According to LC-ωPBE, KLaSn2O6 in Imm2 has a theoretical bandgap of 9.2 eV.
According to DFT-r2SCAN, Co2PtNi2 in C2/m has a magnetic moment of 1.2 μ_B/atom.
According to DFT-PBEsol, chalcopyrite-ordered GaAs₀.₅Sb₀.₅ has a mean atomic volume of 25 Å³/atom.
At the DFT (LDA) level, HfTaSi in Ima2 shows a theoretical bandgap of 0.0 eV.
At the DFT-PBEsol level, BaSrZnP₂ in Cmc2₁ shows a mean atomic volume of 26 Å³/atom.
At the DFT (LDA) level, SrZn₂Al₂ in I4/mmm shows a D(E) averaged from about 0.2 eV below to about 0.2 eV above EF of 0.371 states/eV per atom.
At the DFT-HSE06 level, PdAuCoSn₂ in P3m1 (remark: without LO-TO splitting) shows a highest optical phonon frequency at Γ of 214 cm⁻¹.
At the DFT-HSE06 level, Zn3HfTi2N6 in C2/m shows a theoretical smallest direct gap of 2.187 eV.
At the PET-OMat-S (machine-learned potential) level, ZnCdGa₄O₈ in F4̄3m shows a G_VRH of 61.46 GPa, a Young's modulus (Voigt–Reuss–Hill average) of 163.0 GPa, a maximum zone-centre vibrational frequency of the computational cell of 710.7 cm⁻¹, an energy of mixing ΔE_mix (reference states: ZnGa₂O₄ and CdGa₂O₄, both in space group Fd3̄m) of 13.49 meV atom⁻¹, a Voigt-Reuss-Hill Poisson ratio ν_VRH of 0.327 and a longitudinal sound velocity vl (polycrystalline) of 6.271 km/s.
According to PBEsol+D3(BJ), LiAuO₂ in C2/m has a mean atomic volume of 11 Å³/atom.
According to DFT-r2SCAN, Pb4S2SeTe in C2/m has a heat of formation of -0.6 eV per atom.
According to r²SCAN+SOC, NbRu in Cmmm has a mean atomic volume of 16 Å³/atom. Experimentally, NbRu (P4/mmm) has a volume of 15.21 Å³/atom (diffraction).
According to r²SCAN+rVV10, HfRhNiCu in Pmmm (+0.8% equibiaxial strain in (001)) has a theoretical bandgap of 0.0 eV.
According to AM05+U+SOC, CaFeS2O8 in C2/m (remark: doubtful) has a direction-averaged hole mass mh (harmonic mean) of 8.508 m0.
At the DFT-HSE06 level, MnMoS₄ in P2/m shows a theoretical bandgap of 0.0 eV.
At the DFT-PBEsol level, ScY₂Ga₂N₅ in R3m shows a theoretical smallest direct gap of 1.518 eV.
According to B3LYP, SrPbTe2 in R-3m has a theoretical bandgap of 2.6 eV.
According to PET-OMAD-S (machine-learned potential), Hf2SiGeO8 in I-4m2 has a mean atomic volume of 11 Å³/atom.
According to DFT-r2SCAN, In₂Al₂P₃As in Fmm2 has an ε(0) of 11.
According to DFT-HSE06, SnSH₂ in Cm (lattice fixed to that of GeSH₂) has a theoretical smallest direct gap of 2.998 eV.
According to DFT-r2SCAN, CaMg₃ in Fm3̄m has a second-order elastic constant C44 of 32.17 GPa, a Voigt-Reuss-Hill Poisson ratio ν_VRH of 0.254, a longitudinal sound velocity vl (polycrystalline) of 5.657 km/s, a transverse wave speed cT in a polycrystalline solid of 3.249 km/s and a Debye characteristic temperature from elastic data of 363.3 K.
At the DFT-r2SCAN level, GaAsO₄ in Cmmm shows an electron effective mass m* of 0.24 m0.
At the DFT-PBEsol level, InAlPSb in Pmm2 (lattice fixed to that of InGaPSb) shows a theoretical bandgap of 0.2 eV.
According to BEEF-vdW, LiKMoO₄ in I4̄ (remark: without LO-TO splitting) has a highest optical phonon frequency at Γ of 875 cm⁻¹.